scheelite-type scandium vanadate (I4_1/a, tetragonal), +1.5% biaxial strain in the (001) plane by MS-B86bl => volume 11.0 Å³/atom; vs expt.: unstrained ScVO4 (I41/amd): volume 11.72 Å³/atom (diffraction)
HfIr6Sc4Ti (C2/m, monoclinic) by PBEsol+DMFT => largest lasting moment of a d shell in the paramagnet 0.086 μB, largest instantaneous moment of a d shell 1.545 μB, mass enhancement of the quasiparticles 1.032
titanium mononitride (R3m, rhombohedral) by DFT (LDA) => volume 9.2 Å³/atom; vs expt.: TiN (Fm-3m): volume 9.51 Å³/atom (diffraction)
Hg4Se5Sn (I-4, tetragonal) by DFT (LDA) => mean electron effective mass 0.49 m_e
HfO8TiW2 (Cmmm, orthorhombic) by DFT-PBEsol => volume 11.3 Å³/atom
AlGaIn3Sb5 (Cm, monoclinic) by DFT-PBEsol (remark: without LO-TO splitting) => highest zone-center phonon frequency 299 cm-1
Au3NbSe2Te2 (Cmm2, orthorhombic) by DFT-PBEsol => lowest optical phonon at the zone centre (negative if imaginary) 36.50 cm⁻¹
AuZr3 (P4/mmm, tetragonal), on the lattice of Nb3Au by WC => computed band gap 0.00 eV; vs expt.: unstrained AuZr3 (Pm-3n): band gap 0 eV (a metal, no gap)